DFT results

alpha-PtO2 (P-3m1), isolated sheet, number of layers: 1 by LDA → conduction band minimum below the vacuum level 5.46 eV
orthorhombic CaH2(010) surface, 7.1 Å thick layer by SCAN (remark: doubtful: it includes the strain energy of another functional's geometry) → γ_surf 0.74 J m⁻²
AlBN2 (P3m1), neutral N monovacancy (V_{N}) (next to 1 Al and 3 B), -1% biaxial strain in the (0001) plane, 36-atom supercell by r²SCAN (remark: doubtful) → M_tot per cell 1 Bohr magnetons
Sn3GeO8 (Pmmm), neutral Sn monovacancy (V_{Sn}) (site 3 of 3), supercell of 24 atoms by GGA-PBE → M_tot per cell 3.974 Bohr magnetons, maximum local spin moment 0.313 Bohr magnetons
Ta3Nb4W (Pmmm) by PET-OMat-S (machine-learned potential) → volume per atom 18.0 Å³ per atom
GeSc4Te7 (P-3m1), neutral Sc monovacancy (V_{Sc}) (site 1 of 2), 36-atom supercell, referenced to the pure elements by GGA-PBE (remark: doubtful) → formation energy 4.44 eV
Cu (Fm-3m), (110) surface, 5.0 Å film by GGA-PBE → γ_surf 1.95 J m⁻² [experiment: Cu (fcc, Fm-3m): mean surface energy 1.7 J/m²]
Cs2O (R-3m) by HSE → calculated smallest direct gap 1.893 eV [experiment: smallest direct gap 2.2 eV (powder, 4.2 K, optical absorption)]
BeSiP2 (R3m) by GGA-PBEsol → C33 192.1 GPa, C44 61.65 GPa
Mg2Cd2SeTe3 (C2), Bi atom occupying a Cd lattice site (Bi_{Cd}), 1 in every 8 substituted by r²SCAN → unit cell dimension a 14.33 angstrom, unit-cell edge length b 6.417 angstrom, lattice parameter c 6.411 angstrom, average of the 4 shortest interatomic distances from the doping site 3.103 angstrom, relative change in volume per atom 1.524 %
Sb4Se3Te3 (P-1), neutral Se-on-Te antisite (6-fold site), 30-atom cell, from the pure elements by PET-MAD-S 1.6+D3(BJ) (machine-learned potential) → formation energy -0.30 eV
Mo4S5Se3 (P3m1), neutral antisite Se on the S sublattice (Se_{S}) (site 5 of 5), 36-atom supercell, referenced to the pure elements by PBE+D3(BJ) → formation energy 0.46 eV
monoclinic AlNbO4 (C2/m) by GGA-PBE → smallest interatomic separation 1.800 angstrom
Li2PdIn(110) surface (F-43m), 8.9 Å thick layer by GGA-PBEsol → γ_surf 0.99 J m⁻²
PtNiSi2 (P4mm), (110) surface, 9.2 Å film by GGA-PBEsol → DOS within ~0.2 eV of EF 0.230 states/eV per atom
FePt2Ni (P4/mmm) by GGA-PBE → DOS within ~0.2 eV of EF 1.127 states/eV per atom, average Fermi velocity 3.357 10⁵ m/s, DOS spin polarization near EF -45.37 %, maximum local spin moment 2.959 Bohr magnetons
Ge4SSeTe2 (Pm), isolated sheet, layer count 2 by LDA (remark: doubtful) → conduction band minimum below the vacuum level 4.49 eV
SnSiGe2 (P-4m2) by GFN1-xTB (tight binding) → volume per atom 25.2 Å³ per atom
Os (P6_3/mmc), substitutional Co dopant (Co_{Os}), 1 in every 36 substituted by r²SCAN → DOS within ~0.4 eV of EF 0.589 states/eV per atom
B27 TiSi, neutral antisite Ti on the Si sublattice (Ti_{Si}), supercell of 32 atoms by r²SCAN → mean outward NN displacement Δr around the defect 0.053 angstrom, max. displacement of host atoms 0.207 angstrom
WS2O (P4/mmm) by LDA (remark: doubtful: it includes the strain energy of another functional's geometry) → alloy formation enthalpy from the Pm-3m parent compounds WO3 and WS3 -7.848 meV atom⁻¹
Sn2SeS3 (P-3m1), isolated sheet, layer count 2 by vdW-DF-cx → conduction band minimum below the vacuum level 5.28 eV
Sc2InAlN4(11-20) surface (P3m1), 8.7 Å thick layer by GGA-PBE → conduction band minimum below the vacuum level 2.98 eV
rutile-type SiO2(100) surface, 8.4 Å thick layer by RPBE → ionization energy 8.53 eV [experiment: SiO2 (amorphous): ionisation energy 9.4 eV]
Li2TaNbO6 (R3) by SevenNet-0 (machine-learned potential) → highest Gamma-point phonon wavenumber of the calculated cell 861.7 cm-1, alloy formation enthalpy from the R3c parent compounds LiTaO3 and LiNbO3 1.328 meV atom⁻¹
MoW3Te8, isolated sheet by GGA-PBEsol → work function φ 4.46 eV
YSc2In2N5 (C2/m) by MACE-MPA-0 (machine-learned potential) (remark: without LO-TO splitting) → highest phonon wavenumber at q = 0 (without LO–TO splitting) 538 cm-1
HgZn2Sn3P6 (P-4m2), neutral antisite Hg on the Zn sublattice (Hg_{Zn}), 24-atom supercell, referenced to the pure elements by GGA-PBEsol (remark: doubtful: it includes the strain energy of another functional's geometry) → formation energy 0.75 eV
Ga2S3 (Imm2) by r²SCAN → calculated bandgap energy 1.96 eV [experiment: Ga2S3 (Cc): band gap 3.2 eV]
InPbTe2 (R-3m), Sb atom occupying an In lattice site (Sb_{In}), 1 in every 7 substituted by GGA-PBE (remark: doubtful) → DOS within ~0.4 eV of EF 0.413 states/eV per atom
Ge3C5 (P-43m), B atom occupying a Ge lattice site (B_{Ge}), 1 in every 24 substituted by PET-OMAD-S (machine-learned potential) → substitution energy -0.32 eV
In (R-3m) by r²SCAN → DOS within ~0.4 eV of EF 0.404 states/eV per atom